We ran WC on BaHfAsBi [R3m] and found that its density of electronic states g(E) within roughly 0.2 eV on either side of the Fermi level is 0.294 states/eV per atom and its avg. Fermi velocity v_F is 5.486 10⁵ m/s.
When WC [Cmcm, orthorhombic] (-1.2% uniaxial strain along [100]) is calculated with GGA-PBEsol, the first-shell C bond distance (max.) is 2.180 angstrom and the mean transverse strain ε_trans is 0.436 %.
Experiment gives FeNi (alloy, Fm-3m) an ordered moment of 2.6 μB (for Fe, neutron diffuse scattering). When FeNi [R-3m, rhombohedral] is calculated with vdW-DF-cx, the density of electronic states g(E) within roughly 0.2 eV on either side of the Fermi level is 0.903 states/eV per atom, the avg. Fermi velocity v_F is 3.491 10⁵ m/s, the spin polarization around the Fermi energy is -46.86 %, the largest local magnetic moment (spin contribution) is 2.450 Bohr magnetons and the energy per atom referenced to the CsCl-type structure is -86.06 meV/atom.
When Li2MnF6 [P42/mnm] is calculated with GGA-PBE, the magnetic moment per atom is 0.33 μB/atom.